Simulation summary

Within PET-OMAD-S (machine-learned potential), rhombohedral ordered TiS1.75Se0.25 (R3m, No. 160) is found to have a formation energy per atom of -1.3 eV atom⁻¹.

Within DFT-PBEsol, W3CrO12 (R-3) (remark: doubtful: it includes the strain energy of another functional's geometry) is found to have a formation energy per atom of -1.9 eV atom⁻¹.

orthorhombic Pd2GeIn (C222, No. 21) was studied in DFT (LDA) (remark: doubtful: it includes the strain energy of another functional's geometry), where its formation energy per atom equals -0.2 eV atom⁻¹.

tetragonal ordered Hf0.75Ti0.25O2 (P4/mmm, No. 123) was studied in DFT-PBE, where its formation energy per atom equals -3.2 eV atom⁻¹.

Within DFT-r2SCAN, rhombohedral ordered Hf0.5Ti0.5NbSi2 (R3m, No. 160) is found to have a formation energy per atom of -0.4 eV atom⁻¹.

Within SCAN, CPb3 (P-4m2) (remark: doubtful: it includes the strain energy of another functional's geometry) is found to have a formation energy per atom of 0.9 eV atom⁻¹.

GaAl2 (I4/mmm) was studied in DFT-PBE, where its formation energy per atom equals 0.0 eV atom⁻¹.

Within DFT (LDA), Janus SnSSe (remark: doubtful: it includes the strain energy of another functional's geometry) is found to have a formation energy per atom of -0.4 eV atom⁻¹.

Within DFT-PBE, HfZr2TiS8 (P-4m2) is found to have a formation energy per atom of -1.2 eV atom⁻¹.

Within rev-vdW-DF2, hexagonal MoVTe4 (P-6m2, No. 187) is found to have a formation energy per atom of -0.3 eV atom⁻¹.

Within MACE-MPA-0+D3(BJ) (machine-learned potential), CuAlTi2O6 (R3) is found to have a formation energy per atom of -2.7 eV atom⁻¹.

trigonal Al2NP (P3m1, No. 156) was studied in DFT-r2SCAN (remark: doubtful: it includes the strain energy of another functional's geometry), where its formation energy per atom equals -0.6 eV atom⁻¹.

hexagonal NbSiC2 (P6_3mc, No. 186) was studied in MACE-MPA-0 (machine-learned potential), where its formation energy per atom equals 0.1 eV atom⁻¹.

Within DFT-PBEsol, cubic perovskite PbSnO3 is found to have a formation energy per atom of -1.4 eV atom⁻¹.

Within DFT-PBE, SrZnSi3 (I4mm) is found to have a formation energy per atom of -0.2 eV atom⁻¹.

rhombohedral BiAlO3 (R3c) (started as P1) was studied in MACE-MPA-0 (machine-learned potential), where its formation energy per atom equals -2.2 eV atom⁻¹.

Hf2S3Te (P3m1) was studied in optB88-vdW (remark: doubtful: it includes the strain energy of another functional's geometry), where its formation energy per atom equals -1.4 eV atom⁻¹.

rhombohedral MgPt (R-3m, No. 166) was studied in PET-OMat-S (machine-learned potential), where its formation energy per atom equals -0.6 eV atom⁻¹. When MgPt (P213) is measured, the formation enthalpy is -157 kJ/mol (give or take 0.022, at 298 K, by solution calorimetry).

Sr2BN2I (R-3m) was studied in DFT-PBEsol, where its formation energy per atom equals -1.4 eV atom⁻¹.

Within DFT-PBE, orthorhombic VMoSi4 (Cmmm, No. 65) is found to have a formation energy per atom of -0.5 eV atom⁻¹.

Nb3Ag (P2/m) was studied in DFT-PBEsol, where its formation energy per atom equals 0.1 eV atom⁻¹.

Within DFT-r2SCAN, Cd3ZnS2Se2 (Cmm2) is found to have a formation energy per atom of -0.8 eV atom⁻¹.

trigonal B2NSb (P3m1, No. 156) was studied in DFT-PBEsol, where its formation energy per atom equals 0.7 eV atom⁻¹.

Within DFT-r2SCAN, monoclinic Ge6S3SeTe2 (C2/m, No. 12) is found to have a formation energy per atom of -0.1 eV atom⁻¹.